DFT results

SevenNet-0 (machine-learned potential) predicts that a C4Mg3Ni(010) slab (Immm) (10.8 Å thick) has a surface formation energy of 0.91 J/m². HSE06 gives a neutral vacancy on the Sn sublattice in ordered Ge0.5Sn0.5O2 (P21/c) (36-atom simulation cell) a calculated ε(lowest unoccupied) − ε(highest occupied) of 0.727 eV, a total spin magnetic moment of the cell of 4 Bohr magnetons and a maximum atom-resolved spin moment of 0.734 Bohr magnetons. SevenNet-0 (machine-learned potential) predicts that the (11-20) surface of CdZnO2 (P3m1) (10.1 Å film) has a surface formation energy of 0.56 J/m². PBE predicts that a monoclinic NbTe2(010) slab (5.4 Å thick) has an avg. NN distance r_NN of 2.692 Å, a vertical distance between the film's topmost and bottommost nuclei of 4.298 Å and a shortest interatomic distance of 2.598 Å. LDA gives GeHf2O8Sn (Immm) (remark: doubtful: it includes the strain energy of another functional's geometry) a ΔH_f of -2.91 eV per atom. HSE06 gives C2SiTi (P1) a calculated largest eigenvalue gap in the neighborhood of the Fermi level of 1.213 eV and a calculated ε(lowest unoccupied) − ε(highest occupied) of 1.213 eV. PET-MAD-S 1.6 (machine-learned potential) gives the (010) surface of PdNiSi2 (Pmc21) (11.7 Å film) a surface formation energy of 1.86 J/m². PBEsol gives a Cd3S2Se(110) slab (Cmc21) (12.6 Å thick) an E_vac − E_VBM of 5.96 eV. PBE gives a neutral vacancy on the Pb sublattice (next to 3 Ge and 1 Si) in Ge2PbSi (P3m1) (32 atoms per supercell, pure elements as reference) (remark: doubtful: it includes the strain energy of another functional's geometry) an energy of formation of -0.43 eV. PBE gives a neutral Si vacancy in alpha-cristobalite SiO2 (P41212) (24-atom cell, O-rich) (remark: doubtful: it includes the strain energy of another functional's geometry) an energy of formation of 7.19 eV. MACE-MPA-0 (machine-learned potential) gives CdBiS2Br (C2/m) an average volume per atom of 26.3 Å3/atom. Experiment gives it a volume of 24.94 Å³/atom (293 K, diffraction). WC gives a Si2Sn(010) slab (Imm2) (H-passivated thin film, t = 18.6 Å) an E_vac − E_VBM of 4.37 eV. r2SCAN+rVV10 predicts that an Al3CoNi2(10-10) slab (P-3m1) (17.5 Å thick) (remark: doubtful: it includes the strain energy of another functional's geometry) has a surface formation energy of 2.47 J/m². PBE gives substitutional Si on the Al site in AlAs3In2 (I-4m2) (1 of 5 replaced) an energy of substitution of 1.71 eV. PBEsol gives a chalcopyrite As2GeZn(110) slab (I-42d) (8.1 Å thick) an E_vac − E_VBM of 4.96 eV. HSE06@PBE predicts that CdPbSe2 (P3m1) has a calculated largest eigenvalue gap in the neighborhood of the Fermi level of 1.383 eV and a calculated ε(lowest unoccupied) − ε(highest occupied) of 1.383 eV. MACE-MPA-0+D3(BJ) (machine-learned potential) predicts that γ-N5P3 (Imm2) has a ΔH_f of -0.43 eV per atom. Experiment gives N5P3 (phase not stated) a formation enthalpy of -71.4 kcal/mol (298 K). PET-MAD-S 1.6 (machine-learned potential) predicts that ordered InAs0.5P0.5 (P-4m2) has an average volume per atom of 27.0 Å3/atom. PBE gives AsMg6P2Sb (C2/m) a ΔH_f of -0.39 eV per atom. PBE+D3(BJ) predicts that GeSSe (P3m1) has an average volume per atom of 20.8 Å3/atom. HSE06@PBE predicts that a sheet of WSeTe (remark: doubtful) has an electron affinity of 3.60 eV. HSEsol gives CaCoO6Si2 pyroxene a maximum atom-resolved spin moment of 2.729 Bohr magnetons. As measured, it has an ordered moment of 3.3 μB (for Co, give or take 0.15, by neutron diffraction, on a powder). PBE gives a neutral vacancy on the N sublattice (next to 3 Al and 1 Sc) in ordered Sc0.5Al0.5N (P3m1) (36 atoms per supercell, pure elements as reference) an energy of formation of 4.55 eV. LDA gives a NbSi2Ti(010) slab (Cmmm) (9.0 Å thick) a work function Φ of 4.08 eV.